DFT results

- MgScIr2Ga2 (P-3m1), (11-20) surface, 8.7 Å film: optB88-vdW (remark: doubtful: it includes the strain energy of another functional's geometry) surface formation energy 1.66 J/m²
- Sc6SeS5 (C2/m), (010) surface, 11.0 Å film: SG4 E_vac − EF 2.78 eV
- Sr3IrO6 (P21/c), neutral Sr vacancy (8-fold site), 40-atom cell: PBEsol (remark: not the ground state; doubtful) cell spin magnetic moment 4 μ_B, largest local magnetic moment (spin contribution) 1.113 μ_B
- cubic gadolinium(III) oxide, H-for-O substitution, sublattice concentration 1/24: HSE06 theoretical maximum gap around the Fermi energy 3.892 eV, theoretical energy of the lowest unoccupied state relative to the highest occupied state 1.057 eV, cell spin magnetic moment 111 μ_B, largest local magnetic moment (spin contribution) 6.934 μ_B; vs expt.: undoped Gd2O3 (Ia-3): band gap 5.4 eV (at an unstated temperature)
- Ti5Co6Ni (C2/m), neutral Co vacancy (next to 5 Co, 2 Ni and 6 Ti), 24-atom cell: PBEsol N(E) within ~0.4 eV of EF 0.811 states/eV per atom
- MnInF3 (C2/m, #12): PBEsol (remark: not the ground state; doubtful: it relaxed to a cell whose proportions differ from the given one's by over 8%) direction-averaged hole mass mh (harmonic mean) 1.857 m0, largest local magnetic moment (spin contribution) 4.265 μ_B
- Ir14PtAl3 (Pm), far pair: HSE06 N(E) within ~0.4 eV of EF 0.632 states/eV per atom
- Mo2TiZrC4 (C2/m, #12): SevenNet-l3i5 (machine-learned potential) min. optical phonon freq. at Γ (imag. as negative) 97.19 1/cm